Calculated properties

formula	space group	case	experimental value	theory	remark	result
SiSbH	R3m	-	-	r²SCAN+D3(BJ)	-	conduction-band effective mass 0.30 mₑ
YCdRbF6	P312	lattice fixed to that of RbCdBiF6	-	r2SCAN	-	average distance from each atom to its closest neighbor 2.278 Å; mean distance between the yttrium site and the 6 closest atoms 2.192 Å
La4Sc	R-3m	at 2 GPa	-	r2SCAN	-	lowest zone-center optical phonon frequency (negative if imaginary) 21.55 cm⁻¹
Pb4SiGe5	Cm	-	-	r2SCAN	-	volume 29 Å3/atom
InCu2ScO4	P-3m1	-	-	HSE06	-	calculated energy band gap 2.1 eV
Ti2As2TeSe	Imm2	-	-	HSE06	-	calculated energy band gap 0.0 eV
CuNi4Hf	F-43m	-	-	optB86b-vdW	-	E_form -0.4 eV atom⁻¹
Zn2AgPd	Fm-3m	-	-	AM05	-	lowest zone-center optical phonon frequency (negative if imaginary) 138.2 cm⁻¹
fct iron platinum	-	lattice fixed to that of RuPt	-	PBEsol	-	calculated energy band gap 0.0 eV
NiCoIr2	C2/m	+1.5% uniaxial strain parallel to [100]	-	LDA	-	total magnetic moment per atom 0.5 Bohr magnetons per atom
PtPd2V	P4/mmm	-	-	HSE06	-	total magnetic moment per atom 0.4 Bohr magnetons per atom
YCo2Ge2	I4/mmm	+3% biaxial strain in the (001) plane	-	r2SCAN	-	density of states within about 0.2 eV of the Fermi energy 0.787 states/eV per atom; strain energy 19.37 meV per atom; avg. in-plane stress (+ = tension) 6.242 GPa
Ga3PtY3Si2	P-62m	-	-	PBEsol	-	density of states within about 0.2 eV of the Fermi energy 0.427 states/eV per atom; G_VRH 50.14 GPa; Young's modulus (Voigt–Reuss–Hill average) 128.5 GPa; elastic stiffness c11 135.9 GPa; elastic stiffness c12 81.36 GPa; elastic stiffness c13 66.09 GPa
KNaLi2Te2	P4mm	-	-	HSE06	-	E_form -1.1 eV atom⁻¹
Sn2HgPb3Te6	Amm2	-	-	LDA	doubtful: it includes the strain energy of another functional's geometry	E_form -0.2 eV atom⁻¹
Au3O2	R-3m	-	-	AM05	-	volume 16 Å3/atom
CuPdRb2F6	Fm-3m	-	-	PBEsol	doubtful: the cells may be in different spin or electronic states, so their differences needn't come from the stated change	density of states within about 0.2 eV of the Fermi energy 0.265 states/eV per atom
Ni5TiP	P4/mmm	-	-	TPSS	doubtful: it includes the strain energy of another functional's geometry	E_form -0.5 eV atom⁻¹
VF2Cl2	P2/c	at 4.5 gigapascals	-	HISS	-	calculated energy band gap 2.6 eV
W2MoHf3N6	R32	-	-	PBEsol	-	volume 12 Å3/atom
PbSi3CGe3	Amm2	+1.5% biaxial strain in the (010) plane	-	HSE06	-	calculated energy band gap 0.0 eV
Ga3InTe3Se	P3m1	(0001) in-plane biaxial strain of -1.5%	-	r²SCAN+D3(BJ)	without LO-TO splitting	highest phonon wavenumber at q = 0 (without LO–TO splitting) 294 cm⁻¹
trigonal Se	P3121	-3% biaxial strain in the (0001) plane	unstrained Se (P3121): volume = 27.26 Å³/atom (diffraction)	r²SCAN+rVV10	-	volume 26 Å3/atom
NaAlS2	I-4m2	-	-	r2SCAN	-	harmonic average of the effective mass of holes over crystal directions 0.985 mₑ